DFT results

* C<sub>4</sub>NiTa<sub>3</sub> (Immm, orthorhombic): DFT (PBEsol) formation energy from the elements -0.19 eV per atom
* Fe2Si (P63/mmc): DFT (r2SCAN) (remark: doubtful: it includes the strain energy of another functional's geometry) formation energy from the elements -0.11 eV per atom; vs observed: Fe2Si (phase not stated): formation enthalpy = -77.9 kJ/mol
* WMoS3Se (P3m1): DFT-LDA (remark: doubtful: it includes the strain energy of another functional's geometry) formation energy from the elements -1.03 eV per atom
* InN<sub>3</sub>ScY (P3m1, trigonal): DFT (PBE) (remark: doubtful: it includes the strain energy of another functional's geometry) formation energy from the elements -1.07 eV per atom
* Au<sub>3</sub>PdSn<sub>4</sub> (P2/m, monoclinic): PET-OMat-S (machine-learned potential) formation energy from the elements -0.28 eV per atom
* MoS<sub>2</sub>Se<sub>2</sub>V (P3m1, trigonal): PBE+D3(BJ) formation energy from the elements -0.84 eV per atom
* Co2Cu2InTl (P-6m2): PET-OMat-S (machine-learned potential) formation energy from the elements 0.34 eV per atom
* In3GaP3Sb (Pm): DFT-LDA formation energy from the elements -0.16 eV per atom
* AgHgAsS3 (Cc): r2SCAN+D3(BJ) formation energy from the elements -0.26 eV per atom
* CuIn<sub>4</sub>Pd (I422, tetragonal): WC formation energy from the elements -0.21 eV per atom
* B<sub>2</sub>C<sub>2</sub>MnPd<sub>3</sub> (P-6m2, hexagonal): DFT-LDA formation energy from the elements 0.44 eV per atom
* rutile hafnium dioxide: DFT (PBEsol) formation energy from the elements -3.59 eV per atom; vs observed: HfO2 (phase not stated): formation enthalpy = -271.5 kcal/mol, or -3.924 eV/atom (298 K)
* FeO<sub>2</sub>Zn (P4/mmm, tetragonal): PW91 formation energy from the elements -1.07 eV per atom
* NbO<sub>8</sub>RuV<sub>2</sub> (C2/m, monoclinic): vdW-DF-C09 formation energy from the elements -2.50 eV per atom
* PPbSbSn (R3m, rhombohedral): RPBE (remark: doubtful: it includes the strain energy of another functional's geometry) formation energy from the elements 0.07 eV per atom
* Mn<sub>4</sub>O<sub>7</sub>SrTb (Cc, monoclinic): PBE+U formation energy from the elements -2.50 eV per atom
* AlC<sub>4</sub>SiTi<sub>6</sub> (P-6m2, hexagonal): DFT-LDA (remark: doubtful: it includes the strain energy of another functional's geometry) formation energy from the elements -0.88 eV per atom
* Ba<sub>2</sub>NbO<sub>6</sub>Sn (P4/mmm, tetragonal): MACE-MPA-0 (machine-learned potential) formation energy from the elements -2.62 eV per atom
* ordered SnS<sub>0.2</sub>Se<sub>1.8</sub> (P3m1, trigonal): DFT (PBEsol) (remark: doubtful: it includes the strain energy of another functional's geometry) formation energy from the elements -0.36 eV per atom
* CsGeI<sub>6</sub>Rb (F-43m, cubic): DFT (r2SCAN) (remark: doubtful: it includes the strain energy of another functional's geometry) formation energy from the elements -1.06 eV per atom
* GeSi<sub>2</sub>SnTe<sub>8</sub> (P3, trigonal): DFT (PBE) formation energy from the elements 0.19 eV per atom
* As<sub>4</sub>Ga<sub>5</sub>In<sub>3</sub>N<sub>4</sub> (P3m1, trigonal): DFT (PBEsol) (remark: doubtful: it includes the strain energy of another functional's geometry) formation energy from the elements 0.04 eV per atom
* kyanite (Al<sub>2</sub>O<sub>5</sub>Si) (P-1, triclinic): DFT (PBEsol) formation energy from the elements -3.03 eV per atom; vs observed: formation enthalpy = -2593.7 kJ/mol (kyanite, 298 K)
* Bi<sub>4</sub>GeTe<sub>7</sub> (P-3m1, trigonal): rev-vdW-DF2 formation energy from the elements -0.21 eV per atom; vs observed: formation enthalpy = -191 kJ/mol (quantitative DTA)
* GeO<sub>8</sub>Si<sub>2</sub>Sn (Cmm2, orthorhombic): RPBE+D3 (remark: doubtful: it includes the strain energy of another functional's geometry) formation energy from the elements -1.93 eV per atom
* SeW<sub>2</sub> (P4/nmm, tetragonal): PBE+D3(BJ) formation energy from the elements 0.06 eV per atom
* PbV5Ge6 (P3m1): DFT (PBEsol) (remark: doubtful: it includes the strain energy of another functional's geometry) formation energy from the elements 0.43 eV per atom
* NbO<sub>6</sub>Pb<sub>2</sub>Ti (P4mm, tetragonal): MACE-MPA-0 (machine-learned potential) formation energy from the elements -2.27 eV per atom
* Ga$_4$Te$_2$SeS (P3m1, No. 156): PET-MAD-S 1.6+D3(BJ) (machine-learned potential) formation energy from the elements -0.55 eV per atom
* CO<sub>4</sub>Sn (I-4, tetragonal): PBE+D3 (remark: doubtful: it includes the strain energy of another functional's geometry) formation energy from the elements -1.18 eV per atom
* F<sub>7</sub>FeNa<sub>2</sub>V (Ima2, orthorhombic): PBE+U formation energy from the elements -3.00 eV per atom
* GeNiPtSi (Pm, monoclinic): AM05 (remark: doubtful: it includes the strain energy of another functional's geometry) formation energy from the elements -0.56 eV per atom